Calculated properties

| Compound | Symmetry | System | Method | Remark | Result | measured |
|---|---|---|---|---|---|---|
| HfTa₃Ni₂ | Fmm2 | - | r2SCAN, from the Fermi surface | - | average plasma frequency 3.52 eV | - |
| Cs₂AgLuCl₆ | Fm3̄m | - | DD-RSH-CAM with spin-orbit coupling | - | theoretical energy band gap 7.4 eV | - |
| Ag₈PbMg₁₆HgGa₆S₃₂ | P4̄2m | - | r2SCANh | - | volume per atom 23 Å³ per atom | - |
| Zr₂Ti₆N₈Te | Cmmm | He interstitial | r2SCAN | - | He-induced change in net cell magnetic moment (one atom added) 0.00 μ_B | - |
| Sc₈C₄N | R3̄m | - | r2SCAN | - | specific surface energy of the easiest face in its most favourable termination 1.01 J/m^2; work function Φ for the most stable facet and termination 4.20 eV | - |
| Li2Cd13Sn2Te16 | P-42m | - | r2SCAN+rVV10 | - | volume per atom 35 Å³ per atom | - |
| Ti₃Re₂₃Si₃ | Cm | - | r2SCAN | with spin-orbit coupling | signed distance to the hull of all other phases (positive above) 41 meV/atom | - |
| ordered ScGa₀.₅Al₀.₅Te₃ | Cm | H interstitial | the study of a defect (r2SCAN, against HSE06's band edges) | - | ΔH_f of the defect at E_F = E_VBM + E_g/2 in its most favorable growth limit 1.10 eV | - |
| LiF | Pnma | - | HSE06 | - | theoretical energy band gap 10.7 eV | LiF (Fm-3m): band gap = 13.6 eV (direct) |
| Ca₃SbN | P6₃/mmc | - | r2SCAN | - | bulk elastic modulus 57 GPa | - |
| Rh₅Ge₃(100) slab | Pbam | - | r2SCAN | - | meta-GGA (r2SCAN) adsorption energy for *C 2.61 eV | - |
| Ra₂Sc₅In₃O₂ | I4/mmm | - | r2SCAN | - | specific surface energy of the easiest face in its most favourable termination 0.18 J/m^2; work function Φ for the most stable facet and termination 1.88 eV | - |
| PtW₇F₄₈ | Pm | - | r2SCAN+rVV10 | - | formation enthalpy -2.7 eV per atom | - |
| CaTh(BO3)2 | R-3 | - | HSE06 | - | theoretical direct gap E_g^dir 6.81 eV; theoretical E_g (with SOC) 6.76 eV | - |
| Mg2PdO4 | P4122 | - | r2SCAN+rVV10 | - | volume per atom 11 Å³ per atom | - |
| CrSi₂ | I4/mmm | - | r2SCAN | - | shear elastic modulus 191 GPa; elastic modulus (E) 442 GPa | CrSi2 (P6222): shear modulus = 147 GPa, Young's modulus = 354.6 GPa (single crystal) |
| CaMgAsI | P-3m1 | - | r2SCAN+rVV10 | - | shear elastic modulus 17 GPa; elastic modulus (E) 41 GPa | - |
| ordered HgIn₀.₅Ga₀.₅AlS₄(100) slab | P4̄ | - | HSE06, as a correction to r2SCAN+rVV10 | about 0.7 eV less on a face of like energy | ionization energy (HSE06) 7.60 eV; electron affinity χ calculated with HSE06 4.58 eV | - |
| Zr₆Ta₅C₁₀O₂(0001) slab | P3̄m1 | slab: large | r2SCAN | - | meta-GGA (r2SCAN) adsorption energy for *F -0.19 eV | - |
| Ba₃AgN(210) slab | Pm3̄m | - | PBEsol | perhaps lowered by a distortion | surface energy γ 0.3 J/m^2 | - |
| MgTi3N4 | Pm-3m | - | r2SCAN | - | magnetization M 0.0 Bohr magnetons per atom | - |
| LiY₇Ni₇CrF₄₀ | P1 | - | r2SCAN+U | - | theoretical density 3.91 g/cm^3; signed distance to the hull of all other phases (positive above) 92 meV/atom | - |
| Hf₂TiO₆ | Pbcn | - | r2SCAN | - | volume per atom 11 Å³ per atom | - |
| Mg8(TeO4)(SO4)7 | Cm | - | r2SCAN0 | - | theoretical density 3.29 g/cm^3 | - |